{"compound": "gas-phase reaction MoEt6 → MoHEt5 + C2H4", "method": "transition-state theory on ωB97M-V//PBE0-D3(BJ)", "remark": "not checked against measurements", "log10 of the high-pressure-limit rate constant in s⁻¹ at 200 °C": 4.5, "log10 of the high-pressure-limit rate constant in s⁻¹ at 300 °C": 6.1, "log10 of the high-pressure-limit rate constant in s⁻¹ at 400 °C": 7.3}
{"compound": "an adatom of Fe on free-standing monolayer 2H-MoS2", "method": "r2SCAN+rVV10", "remark": "not checked against measurements", "neutral defect formation energy referenced to bcc Fe [eV]": 2.81}
{"compound": "reaction of HF with the Si(OH)2O(SiH2O) ring (a cluster representing strained SiO2) in water that breaks the Si–O bond of Si(OH)2-O", "system": "3 added explicit waters, c(etchant) = 1 mol/L, along the associative path", "method": "ωB97M-V/C-PCM//B3LYP-D4", "remark": "this method missed its lab check; the change with temperature is unreliable", "lg(k/s⁻¹) per bond from Eyring theory at 80 °C and c(etchant) = 1 mol/L": 6.4}
{"compound": "orthorhombic tungsten(IV) oxide", "space_group": "Pnma", "method": "RPBE//rev-vdW-DF2", "remark": "not checked against measurements", "ΔHf(298 K) from W(s) and O2(g, 1 bar), harmonic approximation [eV atom⁻¹]": -1.698}
{"compound": "amorphous TiO2 with 4.1 OH per nm²", "system": "reaction [C2H5O]* + MoO2Cl2 → Cl* + [C2H5O]MoO2Cl at a full inhibitor layer of ethanol (bound by EtOH + OH* → C2H5O* + H2O; 4.1 per nm²), less one molecule per cell,, 1.46 nm² cell, gas at 10 Pa", "method": "transition-state theory on rev-vdW-DF2//r2SCAN+rVV10", "remark": "not checked against measurements; no saddle was found; one patch of a glass that a learned potential made; the products lie above the transition state; with estimated vibrations", "log10 of the fraction of impinging molecules that react at 400 °C": 0.0}
{"compound": "amorphous indium zinc oxide with an atomic In:Zn ratio of 5:1", "system": "In atom (neighbours O at 2.10, 2.16, 2.18, 2.25 and 2.61 Å; H at 1.91 Å; nearest metal In at 3.11 Å; 1.91 Å from the defect) at an O vacancy holding one H (charge +1; as H on metal; the missing O was bonded to 3 In; nearest metals In at 2.1 Å, In at 2.3 Å, In at 2.5 Å, In at 3.1 Å and In at 3.2 Å)", "method": "HSE06 ΔSCF on r2SCAN geometries", "remark": "not checked against measurements; a learned potential made the glass; without the cell's charged background, about 0.2 eV higher per unit of positive charge", "In 3d binding energy relative to the average for indium in the defect-free film [eV]": 0.37}
{"compound": "aqueous conversion of [Co(C4H5O6)(H2O)4]⁺ (octahedral, quartet, ligand bound by 1 alcohol OH and 1 carboxyl O, protonated at alcohol O, carboxyl O and coordinated alcohol O) to [Co(C4H5O6)(H2O)5]⁺ (octahedral, quartet, ligand bound by 1 carboxyl O, protonated at alcohol O ×2 and carboxyl O)", "system": "balanced by liquid water; ligand, in any protonation state: L-tartrate", "method": "r2SCAN-D4/SMD//B3LYP-D4 with no outer waters", "remark": "not checked against measurements", "standard Gibbs energy change (ΔG°, 25 °C) [kJ mol⁻¹]": 6.6}
{"compound": "F guest atoms at the symmetric (10-12)[1-210] tilt boundary of hcp Ru", "system": "sitting substitutionally on Ru positions, solute excess counted as 1.46 solute atoms per nm²", "method": "LAK + Landauer transport", "remark": "the same calculation in r2SCAN missed its lab check on pure metals' clean boundaries", "excess specific resistance relative to the clean boundary [fΩ m²]": 0.063, "RA [fΩ m²]": 0.613, "average reflection probability R [%]": 51.7, "Landauer conductance per unit cross-sectional area [×10¹⁵ S/m²]": 0.8439}
{"compound": "one N atom replacing one O atom in amorphous In-Ga-Zn oxide (In:Ga:Zn atomic ratio 3:1:1)", "system": "O site originally coordinated by Ga (1.87 Å) and three In (2.18, 2.25 and 2.30 Å)", "method": "r²SCAN", "remark": "a learned potential made the glass; not checked against measurements, and a related check on crystals missed; a single hole may be bound too weakly; one site in one model", "defect correlation energy U_eff [eV]": 0.25}
{"compound": "freestanding HfO2 membrane with (010) faces and 5 cation layers, derived from the polar oIII polymorph (Pca2_1)", "system": "c as the polar axis, unpassivated", "method": "r2SCAN+rVV10", "remark": "not checked against measurements; it may have no barrier to the lower form; only metastable; the k-mesh can miss a band edge", "electron affinity Eea of the termination with the higher vacuum energy, using the bulk conduction band edge [eV]": 2.83, "electron affinity χ of the lower-E_vac face, referenced to the bulk conduction band minimum [eV]": 2.76}
{"compound": "an extra Mg atom in hydrogenated amorphous silicon carbonitride (SiCN:H) with 39% H", "system": "Fermi level at mid-gap", "method": "HSE06 on r2SCAN geometries", "remark": "not checked against measurements; the glass is a bond-switching model; no lower charge was tried", "energetically favoured charge state [e]": 0.00}
{"compound": "free-standing α-Al2O3(01-12) slab (corundum, R-3c) with 8 cation layers", "system": "indexed on a 4.8 × 4.8 × 13.0 Å cell, 2×2 cell, bare, doped with 1 Y for Al per 97 Å² cell, dopants in the second cation layer", "method": "r2SCAN+rVV10", "remark": "this method missed its lab check", "segregation energy relative to the middle of the film (negative = favorable) [eV per Y]": -0.715}
{"compound": "rupture of the Si–N linkage upon OH⁻ attack on Si(NHSiH3)2(NH2)–NHSiH3 (a molecular model of silicon nitride) in aqueous media", "system": "3 added explicit waters, c(etchant) = 1 mol/L, along the associative path", "method": "r2SCAN-D4/SMD//B3LYP-D4", "remark": "this method missed its lab check; the change with temperature is unreliable; ωB97M-V's Si-N barriers are far below those from measured etch rates", "lg(k/s⁻¹) per bond from Eyring theory at 80 °C and c(etchant) = 1 mol/L": 3.7}
{"compound": "NH on Te's site in free-standing monolayer 2H-MoTe2", "method": "rev-vdW-DF2", "charge state with the lowest formation energy at midgap EF [e]": 0.00}
{"compound": "SiI3N(C(CH3)(NCH3))(CH3) adsorbed on the nickel-terminated (100) surface of δ-phase Ni2Si (indexed with b < a < c)", "method": "r2SCAN+rVV10//rev-vdW-DF2", "remark": "the same calculation in rev-vdW-DF2 missed its lab check on binding energies; a lower, chelated state may have been missed; some starts fell apart, so it may be short-lived", "Gibbs free energy change on adsorption (harmonic) at 200 °C and 10 Pa [eV]": -0.58, "Gibbs free energy change on adsorption (harmonic) at 300 °C and 10 Pa [eV]": -0.24, "Gibbs free energy change on adsorption (harmonic) at 400 °C and 10 Pa [eV]": 0.09}
{"compound": "hexagonal Laves phase ScOs2", "method": "r2SCAN+SOC", "remark": "not checked against measurements", "λe-ph": 1.11, "λtr along the a axis": 1.07, "c-axis transport electron–phonon coupling constant": 1.10, "logarithmic mean phonon energy, ω_log [meV]": 13.8, "experiment": "electron–phonon coupling constant = 0.64 (hexagonal Laves C14, MgZn2-type, by McMillan's formula, heat capacity with McMillan inversion)"}
{"compound": "the reaction CO2* → CO* + O* on Si-terminated tetragonal MoSi2(112)", "method": "rev-vdW-DF2", "remark": "this method missed its lab check", "Ea from the adsorbed reactant [eV]": 0.70, "energy of the activated complex relative to the reactant in the gas phase [eV]": -0.15}
{"compound": "silyl-transfer reaction WF6 + Si2Cl6 → W(SiCl3)F5 + SiCl3F in the gas phase", "method": "transition-state theory with Eckart tunneling on r2SCAN-D4//ωB97X-D3(BJ)", "remark": "not checked against measurements", "log10 rate constant (cm3 molecule-1 s-1, 100 °C, high-P limit)": -49.4, "log10 rate constant (cm3 molecule-1 s-1, 200 °C, high-P limit)": -42.2, "log10 rate constant (cm3 molecule-1 s-1, 300 °C, high-P limit)": -37.5, "log10 rate constant (cm3 molecule-1 s-1, 400 °C, high-P limit)": -34.1}
{"compound": "Ni3N", "space_group": "P6322", "system": "r2SCAN structure", "method": "r2SCAN + Boltzmann transport with a constant mean free path", "remark": "this method missed its lab check; so anisotropic that a polycrystal's value can lie far from the mean", "low-field ordinary Hall constant at 295 K for a field applied along the a direction (positive if hole-like) [×10⁻¹⁰ m³/C]": 2.41, "initial slope dρ_H/dB of the ordinary Hall resistivity at 295 K for B ∥ c (negative if electron-like) [×10⁻¹⁰ m³/C]": 4.81, "ordinary Hall coefficient R0 in the weak-field limit at 295 K, averaged over directions (negative for electron-like carriers) [×10⁻¹⁰ m³/C]": 3.21}
{"compound": "TaFCl2 → TaFCl + Cl (gas phase)", "method": "CCSD(T)//ωB97X-D3(BJ)", "remark": "not checked against measurements; a ground state's spin is unsure", "bond dissociation energy D_0 [eV]": 4.85}
{"compound": "a-InGaZnO4 (cooling rate 3 K/ps)", "system": "O atom (bonded to 2 In, 1 Ga and 1 Zn at 1.86 to 2.27 Å), quenched, defect-free, sample ID 4", "method": "LAK on r2SCAN geometries", "remark": "such values missed their lab check; a learned potential made the glass", "¹⁷O quadrupole coupling constant (C_Q) [MHz]": -2.34}
{"compound": "amorphous SiO2 with 4.1 OH per nm²", "system": "reaction O-[C5H13O2Si]* + HfI4 → O-HfI3* + [C5H13O2Si]I at a full inhibitor layer of trimethoxy(propyl)silane (bound by Si(nPr)(OMe)3 + H* → SiC5H13O2* + CH4O; 2.8 per nm²), 1.45 nm² cell", "method": "optB88-vdW//r2SCAN+rVV10", "remark": "not checked against measurements; a higher saddle may lie on the way; an unconfirmed saddle; one patch of a glass that a learned potential made; the slab has a lower form", "ETS − E(separated reactants) [eV]": 2.47, "transition-state energy relative to the adsorbed state [eV]": 3.14}
{"compound": "isolated slab with 5 metal-atom layers built from bulk P21/c ZrO2 in the (111) orientation", "system": "O → 2 F substitution, 2 per 49 Å² on each side", "method": "r2SCAN+rVV10", "remark": "not checked against measurements", "effective coordination number (ECN) in cation layer 1 from the surface, top and bottom averaged": 6.0, "effective coordination number (ECN) in cation layer 2 from the surface, top and bottom averaged": 6.6, "effective coordination number (ECN) in cation layer 3 from the surface, top and bottom averaged": 6.8}
{"compound": "CsCl-type RuAl(110) / about 10 Å of melt-quenched Ti2ON / CsCl-type RuAl(110) junction", "system": "best of 3 small samples by total energy, bottom/middle/top order, close-packed rows ∥ close-packed rows", "method": "RPBE", "remark": "the same calculation in r2SCAN missed its lab check; a learned potential made the glass; the film is partly ordered", "rigid work of separation at the weakest rigid cut [J m-2]": 2.90, "relaxed work of separation at the weakest rigid cut [J m-2]": 0.85, "rigid work of separation (between the lower RuAl and the Ti2ON) [J/m²]": 3.94, "rigid work of separation (between the Ti2ON and the upper RuAl) [J/m²]": 4.32}
{"compound": "Si(111) with one H bonded to every outermost Si atom", "system": "etch step (*Si)SiH(OH)2 + H(g) → *Si• + SiH2(OH)2(g) (H• breaking the last Si-Si back bond), 1.15 nm² surface cell", "method": "r2SCAN+rVV10", "remark": "not checked against measurements", "reaction energy ΔE = E(separated products) − E(separated reactants) [eV]": -0.99, "reaction energy with products still adsorbed, relative to the separated reactants [eV]": -1.28, "desorption energy of the product molecule [eV]": 0.29}
{"compound": "β-Si3N4", "space_group": "P63/m", "system": "P on N's site, on the N site with 3 Si neighbours at a mean 1.74 Å, net spin 1 μB at charge +1 and 0 μB at charge 0, in a metastable form at charge +1", "method": "HSE06", "remark": "one charge is never the lowest (negative U); from an extrapolated curve; such values missed their lab check", "Franck–Condon shift dFC in charge state +1, from the geometry of charge state 0 [eV]": 1.08}
{"compound": "amorphous hydrogenated silicon carbide (a-SiC:H) containing 42 at.% hydrogen (Si40C44H60 model)", "system": "reaction Si-Si + HCl → Si-Cl + H-Si of one molecule with one Si-Si bond, at one 2.39 Å bond picked as typical, with the attacked Si bonded to 2 C and 2 Si, and the leaving Si to 1 H, 2 C and 1 Si at angles of 98°, 116° and 116° to the bond", "method": "PBE0-D3(BJ) on r2SCAN+rVV10 geometries", "remark": "the glass is a bond-switching model", "calculated Eg(Γ) before the molecule arrives [eV]": 4.35, "calculated supercell band gap at Γ with the unreacted molecule nearby [eV]": 4.31, "calculated transition-state band gap at Γ [eV]": 4.12, "calculated cell bandgap at the Γ point after the reaction [eV]": 4.37}
{"compound": "the reaction ZnI* + H* → Zn* + HI* on Cu(111)", "method": "harmonic transition-state theory on rev-vdW-DF2", "remark": "this method missed its lab check on barriers; only an estimate, as no saddle converged", "log10 kb (s⁻¹ per site, unit coverages) at 300 °C": 12.5}
{"compound": "Y,Nb co-doped antipolar orthorhombic Pbca ZrO2 with 6.25% Y and 6.25% Nb on the cation sites", "system": "in-plane cell vectors of the polar phase's (001) plane scaled by -2% biaxial strain, own orientation of lowest energy, one special quasi-random Zr28Y2Nb2O64 cell", "method": "LDA", "remark": "not checked against measurements", "shortest pseudocubic lattice parameter [Å]": 4.923, "bpc (apc ≤ bpc ≤ cpc) [Å]": 5.112, "maximum pseudocubic lattice parameter [Å]": 5.218}
{"compound": "amorphous In-Ga-Zn oxide (In:Ga:Zn = 1:1:4)", "system": "Ga atom (bonded to 4 O; 3.51 Å from the defect) at an O vacancy (charge 0; the missing O was bonded to 4 Zn; nearest metals Zn at 1.7 Å, Zn at 1.8 Å, Zn at 2.0 Å, Zn at 2.1 Å and Zn at 2.8 Å)", "method": "HSE06 on r2SCAN geometries", "remark": "such values missed their lab check; a learned potential made the glass", "NQCC C_Q for Ga-71 [MHz]": 17.8}
{"compound": "reaction Rh(acac)3* + H* → Rh(acac)2* + Hacac* on Rh(111) precovered with 7.6 H per nm²", "system": "1.57 nm² cell, Hacac: acetylacetone (enol), acac: acetylacetonate", "method": "RPBE//rev-vdW-DF2", "remark": "the barrier may be too high, as the path starts above the reactants' lowest state; DFT didn't follow the whole path; the clean surface's cell may differ in width; the clean surface's value is doubtful", "change in transition-state energy from the clean surface, with both energies relative to the gas [eV]": 0.50}
{"compound": "Li_ad on free-standing ML 2H-MoSe2", "method": "HSE06", "remark": "such sites, shapes and spins missed their lab check", "net spin magnetic moment (q = +1) [μ_B]": 0.0, "shortest Li–Se bond length, charge state +1 [Å]": 2.51, "Li height above the top atomic layer in charge state +1 [Å]": 1.59, "Bader charge of the Li atom in charge state +1 [e]": 0.90, "net spin magnetic moment (q = 0) [μ_B]": 1, "shortest Li–Se bond length, charge state 0 [Å]": 2.45}